Computed values

D022 Al3Hf | PBE | cell volume per atom: 17.4 A^3/atom
NbTaTi2Si8 (Pm) | PET-OMat-S (machine-learned potential) | cell volume per atom: 14.7 A^3/atom
Al4GaSc3N8 (R-3m) | PBE | cell volume per atom: 9.8 A^3/atom
Ga2NiRu (P4/mmm), at 6 GPa | PET-OMat-S (machine-learned potential) | cell volume per atom: 12.8 A^3/atom
MoWZr (Imma), -0.5% biaxial strain in the (001) plane | PBEsol | cell volume per atom: 17.9 A^3/atom
Ga3AlAsP3 (R3m) | PET-OMAD-S (machine-learned potential) | cell volume per atom: 20.8 A^3/atom
MnCuAs (Pmm2), -0.5% biaxial strain in the (001) plane | SevenNet-l3i5 (machine-learned potential) | cell volume per atom: 14.2 A^3/atom
AgYSTe (Pmm2), -2% biaxial strain in the (001) plane | r²SCAN | cell volume per atom: 25.4 A^3/atom
h-MgO (P63/mmc) | PW91 | cell volume per atom: 11.6 A^3/atom [measured: MgO (Fm-3m): volume 9.35 Å³/atom (300 K, diffraction)]
ordered Sn0.3125Ge0.6875 (P3m1), at 3 GPa | r²SCAN | cell volume per atom: 25.4 A^3/atom
VSrEuO4 (I4mm), -2% uniaxial strain along [100] | PET-OMat-S (machine-learned potential) | cell volume per atom: 13.5 A^3/atom
CsKClI (P4/mmm) | WC | cell volume per atom: 45.2 A^3/atom
PbCsBrCl2 perovskite (P4/mmm) | PET-OMat-S (machine-learned potential) | cell volume per atom: 39.6 A^3/atom
HgMg3S2Se2 (Cmm2) | r²SCAN+D3(BJ) | cell volume per atom: 24.7 A^3/atom
ZnHgSeTe (Amm2) | PBE | cell volume per atom: 27.0 A^3/atom
Re2ZrHfSi2 (Amm2) | SevenNet-0 (machine-learned potential) | cell volume per atom: 16.1 A^3/atom
wurtzite BN, -1.5% biaxial strain in the (0001) plane | PBE | cell volume per atom: 5.8 A^3/atom [measured: unstrained BN (F-43m): volume 5.91 Å³/atom (diffraction)]
GaMg14Ba (Amm2), +1% biaxial strain in the (010) plane | r²SCAN | cell volume per atom: 24.5 A^3/atom
Nb3ZrSi4 (Pm), at 2 GPa | PET-MAD-S 1.6 (machine-learned potential) | cell volume per atom: 15.6 A^3/atom
BaLi4N2 (I41/amd), +1% biaxial strain in the (110) plane | PBE+D3(BJ) | cell volume per atom: 14.8 A^3/atom
RbAu4In2 (I4/mcm), -0.8% uniaxial strain along [001] | r²SCAN | cell volume per atom: 23.9 A^3/atom [measured: unstrained RbAu4In2 (I4/mcm): volume 23.06 Å³/atom (293 K, diffraction)]
CuAl2-type CrSb2 (I4/mcm), spins alternating (110) planes | PBE | cell volume per atom: 20.7 A^3/atom [measured: CrSb2 (Pnnm): volume 22.59 Å³/atom (diffraction)]
TiO2 (P3221) | SevenNet-0 (machine-learned potential) | cell volume per atom: 20.1 A^3/atom [measured: TiO2 (P42/mnm): volume 10.40 Å³/atom (diffraction)]
GeBi4Te7 (P-3m1) | vdW-DF-cx | cell volume per atom: 32.8 A^3/atom